Calculated properties

Fe2Au5Si in Pbam | PBEsol+DMFT (remark: not the ground state) | calculated band gap: 0.0 eV
Zr4PbCdC2 in P-6m2, on the lattice of Zr4GeCdC2 | PBEsol | reflectance at 589 nm: 50.97 % | refractive index at 589 nm: 2.950 | extinction coefficient at 589 nm: 2.909 | refractive index at 193 nm: 1.947 | extinction coefficient at 193 nm: 2.164
hexagonal close-packed Al, uniaxial strain ∥ [0001]: +1.6% | OFR2 | calculated band gap: 0.0 eV; vs measured: unstrained Al (phase not stated): band gap 0 eV (a metal, no gap)
PbMn2F6 in P-31m, No. 162 | r2SCAN (remark: doubtful) | hole mass (harmonic mean over directions): 3.165 m_e
rock-salt InAs in Fm-3m, at 4 GPa | PBEsol | density of states within about 0.2 eV of the Fermi level: 0.531 states/eV per atom | mean Fermi velocity: 8.755 10⁵ m/s
NbPt3 in I4/mmm, No. 139, +2.4% (001) biaxial strain | r2SCAN | mean Fermi velocity: 4.769 10⁵ m/s | energy relative to the unstrained cell: 17.62 meV/atom | mean in-plane stress, positive in tension: 7.645 GPa
Mg2Hg2SSe3 in P3m1, No. 156 | PBEsol (remark: without LO-TO splitting) | highest zone-center phonon: 344 cm⁻¹
MgLa2ZrO6 in R-3, No. 148, +0.5% (0001) biaxial strain | GAM (remark: doubtful) | electron effective mass: 8.36 electron masses
Zr2IrNiGe4 in Pm, No. 6 | PBEsol | formation energy: -0.5 eV per atom
B5P2AsSb2 in P1, No. 1, P1 ordered phase, 56% dissimilar pairs | AM05 | hole mass (harmonic mean over directions): 0.272 m_e
Gd2CuO4 in I4/mmm, No. 139 | r2SCAN | formation energy: -2.9 eV per atom
CuClI in P-1, No. 2, P-1 ordered phase, 62% dissimilar pairs | PBEsol | density of states within about 0.4 eV of the Fermi level: 0.555 states/eV per atom | energy relative to the P-1 order with 54% unlike pairs: 15.97 meV/atom
SrAl2O4 in Ama2, No. 40 | r2SCANh | calculated band gap: 5.3 eV; vs measured: SrAl2O4 (P21): optical gap 6.5 eV (onset of fundamental absorption in VUV spectra)
hcp Pd in P63/mmc | GFN1-xTB (tight binding) (remark: without LO-TO splitting) | highest zone-center phonon: 183 cm⁻¹
Y2MnS4 in Fd-3m, No. 227 | PBEsol | formation energy: -1.6 eV per atom
Ga7NP3As3 in R3m, No. 160 | MACE-MPA-0 (machine-learned potential) (remark: without LO-TO splitting) | highest zone-center phonon: 529 cm⁻¹
VPt3Zn2 in P4/mmm, No. 123 | r2SCAN | formation energy: -0.6 eV per atom
TaSe2 in Fmm2, +2% biaxial strain in the (010) plane, other dimensions held | HSE06+D3(BJ) | density of states within about 0.2 eV of the Fermi level: 0.639 states/eV per atom | mean Fermi velocity: 3.387 10⁵ m/s | energy relative to the unstrained cell: 11.97 meV/atom | mean in-plane stress, positive in tension: 4.523 GPa
Ta5W2 in C2/m, No. 12, -0.5% (001) biaxial strain | EAM (force field) | energy relative to the unstrained cell: 0.833 meV/atom | mean in-plane stress, positive in tension: -1.541 GPa
Pb2Sn2SeS3 in Cmmm, No. 65, uniaxial strain ∥ [001]: -0.5% | N12 | volume: 26 Å³ per atom
CClN in Pmmn | r2SCAN+D3(BJ) | electron effective mass: 0.94 electron masses
NaBBr4 in Cmcm, No. 63 | PBEsol | electron effective mass: 0.39 electron masses
C2H2N2Se in Pnma, No. 62 | r2SCAN+rVV10 | hole mass (harmonic mean over directions): 3.047 m_e
Sc3GaAl2N6 in Cm, No. 8, uniaxially strained by +1.6% along [001], zero transverse strain | SCAN | hole mass (harmonic mean over directions): 0.629 m_e | energy relative to the unstrained cell: 3.008 meV/atom | uniaxial stress, positive in tension: 5.122 GPa
HgZn3Se2Te2 in Pmm2, No. 25 | PBEsol | shear modulus (Hill average): 21.57 GPa | Young's modulus (Hill average): 57.11 GPa | Poisson's ratio (Hill average): 0.324 | longitudinal speed of sound in a polycrystal: 3.621 km/s | transverse speed of sound in a polycrystal: 1.848 km/s
LaIrPd in Imma, No. 74 | PET-MAD-S 1.6 (machine-learned potential) | formation energy: -0.7 eV per atom
MnFe8Ni3 in Pmmm, No. 47 | SevenNet-0 (machine-learned potential) | volume: 12 Å³ per atom
Ba5BiAsO2 in Cm, No. 8 | SevenNet-0+D3(BJ) (machine-learned potential) | lowest optical phonon at the zone centre (negative if imaginary): 41.74 cm⁻¹
Fe13Ge3 in Pm-3m, No. 221, uniaxially strained by +3% along [111], zero transverse strain | r2SCAN | calculated band gap: 0.0 eV
Ti8Co3Cu5 in P4mm, No. 99 | mBEEF | density of states within about 0.4 eV of the Fermi level: 0.732 states/eV per atom | spin polarisation near the Fermi level: -16.34 % | largest spin moment on one atom: 1.640 μB
BeCd3TeS3 in Amm2, No. 38 | BEEF-vdW | volume: 26 Å³ per atom
Nb3WAl2B2 in P3m1, No. 156 | PBEsol | formation energy: -0.4 eV per atom